DFT results

| Compound | Space group | Case | measured | Functional | Volume [Å³/atom] |
|---|---|---|---|---|---|
| cadmium magnesium sulfide (Cd2MgS3) | #119 | - | - | DFT-PBEsol | 24.0 |
| hafnium zirconium nitride (HfZr3N4) | #187 | - | - | DFT (r2SCAN) | 11.9 |
| rock-salt LaSe | - | - | volume 27.65 Å³/atom (diffraction) | DFT (r2SCAN) | 28.5 |
| ZrTaC2 | P-6m2 | - | - | PW91 | 12.0 |
| Ti2CGe MAX phase | - | at 3 GPa | - | DFT (r2SCAN) | 13.1 |
| palladium zinc fluoride (PdZnF6) | #148 | - | volume 12.10 Å³/atom (diffraction) | DFT-PBEsol | 12.2 |
| antifluorite Li2Se | #225 | - | volume 18.05 Å³/atom (diffraction) | DFT (LDA) | 16.9 |
| potassium yttrium selenide (KYSe2) | #166 | - | - | DFT (LDA) | 26.9 |
| antifluorite SnMg2 | - | - | volume 25.80 Å³/atom (diffraction) | MACE-MPA-0 (machine-learned potential) | 25.9 |
| Hf2CN | #187 | - | - | DFT (r2SCAN) | 12.1 |
| body-centered cubic K | - | - | volume 75.62 Å³/atom (diffraction) | DFT-PBEsol | 71.0 |
| intermetallic CoNi3Al4 | #229 | - | - | SevenNet-0 (machine-learned potential) | 11.9 |
| tantalum titanium carbide (Ta2TiC3) | #164 | - | - | SevenNet-0 (machine-learned potential) | 10.9 |
| titanium tantalum carbide (TiTaC2) | #141 | - | - | PET-OMAD-S (machine-learned potential) | 10.4 |
| WMo | P4/nmm | - | - | DFT-PBE | 16.0 |
| AlBP2 | #160 | - | - | MACE-MPA-0 (machine-learned potential) | 16.1 |
| aluminum nitride (AlN) | - | at 6 GPa | AlN (P63mc) at ambient pressure: volume 10.43 Å³/atom (diffraction) | optB88-vdW | 10.4 |
| tin silicide (SnSi3) | #115 | - | - | DFT-PBE | 23.9 |
| yttrium aluminum nitride (YAlN2) | #156 | - | - | PET-OMAD-S (machine-learned potential) | 14.1 |
| gallium antimonide (GaSb) | - | at 1 GPa | - | MS2 | 28.0 |
| SnP3 | R-3m | - | volume 20.65 Å³/atom (diffraction) | PBE+rVV10L | 21.0 |
| body-centered cubic Rb | - | (111) in-plane biaxial strain of +0.8% | unstrained Rb (Im-3m): volume 88.56 Å³/atom (90 K, diffraction) | DFT-PBEsol | 87.4 |
| NiAs-type SnPt | #194 | (0001) in-plane biaxial strain of -2.4% | unstrained SnPt (P63/mmc): volume 19.91 Å³/atom (diffraction) | optB88-vdW | 20.3 |
| lead chloride (PbCl2) | #225 | - | PbCl2 (Pnma): volume 25.91 Å³/atom (diffraction) | optB88-vdW | 29.1 |
| WHfCN | #156 | - | - | DFT-PBEsol | 11.0 |
| Ga3N2P | Imm2 | - | - | DFT (r2SCAN) | 14.0 |
| hcp Zn | #194 | - | volume 15.21 Å³/atom (diffraction) | DFT-PBE | 15.1 |
| cadmium arsenide (CdAs2) | #98 | at 1.5 GPa | - | DFT-PBE | 25.6 |
| intermetallic CoNiAl2 | #123 | - | - | SevenNet-0 (machine-learned potential) | 11.8 |
| SrAs2O6 | #162 | - | - | DFT-PBE | 13.0 |
| C15 TaV2 | Fd-3m | +3% biaxial strain in the (001) plane | unstrained TaV2 (Fd-3m): volume 15.29 Å³/atom (diffraction) | DFT-PBEsol | 14.9 |
| CrB-type CaSi | #63 | - | volume 24.22 Å³/atom (diffraction) | DFT (r2SCAN) | 23.7 |